Calculations on Zr5KN6 [P-3m1, no. 164] with GGA-PBEsol yield a phonon-limited resistivity at 300 K along the best direction of 32.60 μΩ cm, a ratio of the highest to the lowest resistivity by direction of 57.16, a phonon-limited resistivity at 77 K by Ziman's formula of 4.40 μΩ cm, a rise of the phonon-limited resistivity with temperature at 300 K of 0.429 % per K, a Drude lifetime of the electrons at 300 K of 5.4 fs and a plasma energy in PBEsol of 4.34 eV.
With GGA-PBEsol, we obtain for Rh4Zn3Al [Im-3m] a phonon-limited resistivity at 300 K along the best direction of 4.74 μΩ cm, a ratio of the highest to the lowest resistivity by direction of 1.00, a phonon-limited resistivity at 77 K by Ziman's formula of 0.75 μΩ cm, a rise of the phonon-limited resistivity with temperature at 300 K of 0.362 % per K, a Drude lifetime of the electrons at 300 K of 27.9 fs and a plasma energy in PBEsol of 6.08 eV.
Calculations on CaGe [Cmcm] (spin-orbit: if heavy) with r²SCAN yield a phonon-limited resistivity at 300 K along the best direction of 24.71 μΩ cm, a ratio of the highest to the lowest resistivity by direction of 2.93, a phonon-limited resistivity at 77 K by Ziman's formula in r2SCAN, with any correction for spin-orbit coupling of 5.51 μΩ cm, a rise of the phonon-limited resistivity with temperature at 300 K in r2SCAN, with any correction for spin-orbit coupling of 0.362 % per K, a Drude lifetime of the electrons at 300 K in r2SCAN, with any correction for spin-orbit coupling of 15.4 fs and a plasma energy in r2SCAN, with any correction for spin-orbit coupling of 2.97 eV.
With GGA-PBEsol, we obtain for B31 NiSi a phonon-limited resistivity at 300 K along the best direction of 8.43 μΩ cm, a ratio of the highest to the lowest resistivity by direction of 1.06, a phonon-limited resistivity at 77 K by Ziman's formula of 0.98 μΩ cm, a rise of the phonon-limited resistivity with temperature at 300 K of 0.391 % per K, a Drude lifetime of the electrons at 300 K of 19.6 fs and a plasma energy in PBEsol of 5.35 eV. Measurements on it find a plasma energy of 3.8 eV (Drude fit to optical constants).
Calculations on LiCu2O3 [Pmmn] with GGA-PBEsol yield a phonon-limited resistivity at 300 K along the best direction of 6.98 μΩ cm, a ratio of the highest to the lowest resistivity by direction of 32.96, a phonon-limited resistivity at 77 K by Ziman's formula of 1.89 μΩ cm, a rise of the phonon-limited resistivity with temperature at 300 K of 0.436 % per K, a Drude lifetime of the electrons at 300 K of 21.7 fs and a plasma energy in PBEsol of 3.41 eV.
Calculations on Ti2B2C [R-3m, no. 166] with GGA-PBEsol yield a phonon-limited resistivity at 300 K along the best direction of 5.99 μΩ cm, a ratio of the highest to the lowest resistivity by direction of 1.03, a phonon-limited resistivity at 77 K by Ziman's formula of 0.15 μΩ cm, a rise of the phonon-limited resistivity with temperature at 300 K of 0.569 % per K, a Drude lifetime of the electrons at 300 K of 59.8 fs and a plasma energy in PBEsol of 3.67 eV.
Calculations on Fe4ZrMg [F-43m, no. 216] with GGA-PBEsol yield a phonon-limited resistivity at 300 K along the best direction of 22.03 μΩ cm, a mean spin polarisation of a current that phonons alone scatter of -24 %, a size of the mean spin polarisation of a current that phonons alone scatter of 24 % and a largest spin polarisation along any direction of a current that phonons alone scatter of 24 %.
With GGA-PBEsol, we obtain for inverse spinel Co2NiO4 [Imma, no. 74] a phonon-limited resistivity at 300 K along the best direction of 78.00 μΩ cm, a mean spin polarisation of a current that phonons alone scatter of -100 %, a size of the mean spin polarisation of a current that phonons alone scatter of 100 % and a largest spin polarisation along any direction of a current that phonons alone scatter of 100 %.